When NbN (Cm) (on the lattice of WN) is calculated with r²SCAN, the near-Fermi-level density of states (DOS, window half-width ≈ 0.2 eV) is 0.265 states/eV per atom, the average v$_{F}$ is 3.447 10⁵ m/s, the orientationally averaged unscreened plasma frequency is 2.890 eV and the bulk resistivity × MFP, directional mean is 23.84 10⁻¹⁶ Ω m². In experiments on NbN (Fm-3m), the plasma energy is 9.15 eV (film, Drude-Lorentz fit to a published dielectric function).

We ran EAM (force field) on trigonal Al$_{2}$WTi$_{3}$ (P$\bar{3}$m1, #164) and found that its bulk modulus K is 119 GPa.

When tetragonal InYO$_{2}$S (P4mm, #99) is calculated with PBEsol (remark: without LO-TO splitting), the top zone-centre optical mode is 546 cm⁻¹.

We ran HSE06 on cubic AlCuIrHf (F$\bar{4}$3m, #216) and found that its lowest zone-center optical phonon frequency (negative if imaginary) is 95.08 cm⁻¹.

We ran mBJ on Mg4SeTe3 (R3m) and found that its calculated band gap E$_{g}$ is 3.05 eV.

When tetragonal AlZr$_{2}$Cd (P4/mmm, #123) is calculated with PBEsol, the single-crystal elastic constant C13 is 75.82 GPa, the single-crystal elastic constant C33 is 150.8 GPa, the single-crystal elastic constant C44 is 79.52 GPa, the Poisson's ratio ν$_{H}$ in the Hill approximation is 0.296, the longitudinal acoustic velocity (polycrystalline average) is 4.956 km s⁻¹ and the polycrystalline shear wave velocity is 2.668 km s⁻¹.

We ran PET-OMat-S+D3(BJ) (machine-learned potential) on rhombohedral Mg$_{2}$CdS$_{2}$Se (R3m, #160) (P = 2 GPa) (remark: without LO-TO splitting) and found that its top zone-centre optical mode is 360 cm⁻¹.

We ran r²SCAN on tetragonal Sn$_{2}$VNb$_{5}$ (P$\bar{4}$m2, #115) and found that its density is 8.628 g/cm3, its mean NN distance is 2.680 Å, its unit-cell edge length a is 5.245 Å, its cell length c is 5.267 Å and its average distance from the V site to its 14 nearest neighbors is 3.047 Å.

When cubic AlCe$_{3}$N (Pm$\bar{3}$m, #221) is calculated with r²SCAN (remark: doubtful; without LO-TO splitting), the top zone-centre optical mode is 347 cm⁻¹.

When Y3NiLi2Al3 (P-62m) is calculated with r2SCAN+rVV10, the calculated band gap E$_{g}$ is 0.00 eV.

We ran PBEsol on monoclinic NiV$_{5}$ (P2/m, #10) (remark: doubtful: it relaxed to a cell whose proportions differ from the given one's by over 8%; without LO-TO splitting) and found that its top zone-centre optical mode is 305 cm⁻¹.

We ran LDA+SOC on tau-MnAl (P4/mmm) and found that its calculated band gap E$_{g}$ is 0.00 eV.

When tetragonal SnZnTi$_{2}$ (I4/mmm, #139) is calculated with PBEsol, the volume is 16.6 Å³ per atom.

When trigonal GaSrAs (P3m1, #156) is calculated with r²SCAN (remark: without LO-TO splitting), the top zone-centre optical mode is 203 cm⁻¹.

We ran HSE06 on Sc5FePo6 (P-31m) (remark: not the ground state) and found that its volume is 27.8 Å³ per atom.

When tetragonal CuAgBa$_{2}$Te$_{2}$F$_{2}$ (P$\bar{4}$m2, #115) (P = 1 GPa) is calculated with LDA, the calculated band gap E$_{g}$ is 1.18 eV.

We ran PET-OMat-S (machine-learned potential) on tetragonal Al$_{2}$In$_{2}$SrBa (P4mm, #99) and found that its volume is 30.7 Å³ per atom.

When cubic Zn$_{2}$AuTi (Fm$\bar{3}$m, #225) is calculated with HSE06, the formation enthalpy is -0.18 eV per atom.

We ran AM05 on tetragonal Ga$_{2}$La$_{3}$ (I4/mmm, #139) (using the La$_{3}$Cd$_{2}$ cell parameters) and found that its near-Fermi-level density of states (DOS, window half-width ≈ 0.2 eV) is 1.304 states/eV per atom.

When orthorhombic Mo$_{2}$Ta (Cmcm, #63) is calculated with PBEsol, the bulk modulus K is 258 GPa.

We ran MS1 on tetragonal GaCd$_{2}$AgTe$_{4}$ (I$\bar{4}$2m, #121) and found that its volume is 32.6 Å³ per atom.

When monoclinic BiRb$_{2}$SbO$_{4}$ (C2, #5) is calculated with r²SCAN (remark: without LO-TO splitting), the top zone-centre optical mode is 611 cm⁻¹.

We ran PET-MAD-S 1.6 (machine-learned potential) on tetragonal Pt$_{3}$YP (P4mm, #99) ((001) biaxial strain, ε = -3%) (remark: without LO-TO splitting) and found that its top zone-centre optical mode is 433 cm⁻¹.

We ran HSE06 on monoclinic Nb$_{4}$Al (C2/m, #12) (remark: without LO-TO splitting) and found that its top zone-centre optical mode is 280 cm⁻¹.

We ran r²SCAN on orthorhombic Sn$_{2}$Ba$_{3}$O$_{7}$ (Cmmm, #65) ((001) biaxial strain, ε = +1%) and found that its lowest zone-center optical phonon frequency (negative if imaginary) is 30.65 cm⁻¹, its mean clamped-ion dielectric constant is 4.070 and its n$_{avg}$ (long-wavelength limit, mean over directions) is 2.017.

When orthorhombic Sn$_{2}$Zn$_{4}$AuCuLa$_{2}$ (Amm2, #38) is calculated with PET-OMAD-S (machine-learned potential), the bulk modulus K is 78 GPa.

We ran PBEsol on Mg2Hg2ZnS5 (R3m) and found that its bulk modulus K is 61 GPa.

We ran r²SCAN on tetragonal Be$_{4}$CsP$_{3}$ (P4/mmm, #123) (under uniaxial strain of +2% in the [100] direction, other dimensions fixed) and found that its lowest zone-center optical phonon frequency (negative if imaginary) is 69.65 cm⁻¹.

We ran HSE06 on SrCaO2 (R-3m) and found that its calculated E$_{g}$ (direct) is 5.196 eV.

When orthorhombic ordered Sn$_{0.25}$Si$_{0.75}$O$_{2}$ (Pmmm, #47) is calculated with r2SCAN+rVV10, the hole effective mass (harmonic mean over directions) is 1.378 m_e.

We ran RS-DDH on triclinic ordered MgSb$_{0.25}$As$_{1.75}$ (P1, #1) and found that its calculated band gap E$_{g}$ is 1.53 eV.

We ran HSE06+D3(BJ) on triclinic PN$_{2}$F$_{5}$ (P1, #1) and found that its formation enthalpy is -2.05 eV per atom.